Calculated properties

compound & space group & case & lab value & functional & result \\
\hline
2H epsilon-GaSe & - & - & a = 3.755, c = 15.946 Å (ε (2H)) & PBE+D3(BJ) & lattice constant a 3.782 Å; lattice constant c 15.90 Å \\
Sr$_2$TiNbO$_6$ & I4/m & - & - & PBEsol & lattice constant a 5.574 Å; lattice constant c 7.944 Å; density 5.544 g/cm³; mean distance to the nearest neighbour 2.108 Å; mean distance from Sr to its 12 nearest neighbours 2.797 Å \\
Mg2InSn & Cmmm & Pb substituting for Mg, 12.5% Pb & - & PBE & lattice constant a 6.626 Å; lattice constant b 8.845 Å; lattice constant c 3.383 Å; mean distance from the doped site to its 12 nearest neighbours 3.333 Å; change in volume per atom 3.598 % \\
Pt$_2$CuAl$_6$ & P$\bar{3}$m1 & Ge dopant on an Al site ($\mathrm{Ge_{Al}}$) (next to 6 Al and 4 Pt), x_Ge = 4.17% & - & r²SCAN & lattice constant a 4.119 Å; lattice constant c 10.23 Å; mean distance from the doped site to its 10 nearest neighbours 2.791 Å; change in volume per atom 0.071 % \\
Na$_2$MoO$_4$ & Fd$\bar{3}$m & - & a = 9.109 Å (298 K, diffraction), density 3.6 g/cm³ (cubic, H1_1 type) & PBE & lattice constant a 9.216 Å; density 3.495 g/cm³; mean distance to the nearest neighbour 1.969 Å; mean distance from Mo to its 4 nearest neighbours 1.785 Å \\
Sn2S3Se & Imm2 & Fe substituting for Sn (next to 4 S and 2 Se), 1 in 8 & - & PBEsol & lattice constant a 7.356 Å; lattice constant b 7.342 Å; lattice constant c 10.33 Å; mean distance from the doped site to its 6 nearest neighbours 2.343 Å; change in volume per atom -3.060 % \\
Pb3MgSe2Te2 & R-3m & - & - & PBEsol & lattice constant a 4.317 Å; lattice constant c 42.79 Å \\
ScGa$_3$Al$_2$N$_6$ & P3m1 & In dopant on a Ga site ($\mathrm{In_{Ga}}$) (site 1 of 3), sublattice concentration 1/9 & - & LDA & lattice constant a 3.200 Å; lattice constant c 15.52 Å; mean distance from the doped site to its 4 nearest neighbours 2.114 Å; change in volume per atom 1.806 % \\
SiP & - & As dopant on a P site ($\mathrm{As_{P}}$) (site 3 of 3) in a sheet, sublattice concentration 1/18 & - & PBE & lattice constant a 3.544 Å; lattice constant b 20.59 Å; height between the outermost atoms 4.891 Å; mean distance from the doped site to its 3 nearest neighbours 2.391 Å; change in area per atom 0.448 % \\
NbAs$_2$ & C2/m & Si dopant on an As site ($\mathrm{Si_{As}}$) (6-fold site), x_Si = 8.33% & - & PBEsol & lattice constant a 9.339 Å; lattice constant b 3.319 Å; lattice constant c 7.783 Å; mean distance from the doped site to its 6 nearest neighbours 2.635 Å; change in volume per atom -0.718 % \\
NaBi$_3$ & P6$_3$/mmc & - & - & PBEsol & lattice constant a 6.953 Å; lattice constant c 5.591 Å; density 9.222 g/cm³; mean distance to the nearest neighbour 3.438 Å; shortest distance between two atoms 3.434 Å \\
RuNiAl$_3$ & I4mm & - & - & PBEsol & lattice constant a 3.056 Å; lattice constant c 13.95 Å \\
ordered In$_{0.25}$Ga$_{0.75}$Te$_{0.25}$Se$_{0.75}$ & P3m1 & Bi dopant on a Te site ($\mathrm{Bi_{Te}}$), sublattice concentration 1/4 & - & PBE+D3(BJ) & lattice constant a 3.861 Å; lattice constant c 16.58 Å; mean distance from the doped site to its 3 nearest neighbours 2.936 Å; change in volume per atom -0.992 % \\
Y$_2$Sc$_2$AlN$_5$ & Cm & - & - & PBEsol & lattice constant a 10.12 Å; lattice constant b 4.618 Å; lattice constant c 7.166 Å; density 5.006 g/cm³; mean distance to the nearest neighbour 2.149 Å; β of the conventional cell 133.7 ° \\
NaSrP & P$\bar{6}$2m & - & - & PBEsol & lattice constant a 7.600 Å; lattice constant c 4.445 Å; density 3.172 g/cm³; mean distance to the nearest neighbour 2.987 Å; mean distance from Sr to its 11 nearest neighbours 3.353 Å \\
WMo & Imma & - & - & r²SCAN & lattice constant a 3.157 Å; lattice constant b 4.469 Å; lattice constant c 8.941 Å \\